Calculated properties

CdCu2S2Se2Zr (Fmm2)
functional: HISS
volume: 23.1 Å³/atom

InNaTe2 (P-3m1)
functional: PET-OMat-S (machine-learned potential)
volume: 31.2 Å³/atom
experimental value: InNaTe2 (I4/mcm): volume 31.53 Å³/atom (diffraction)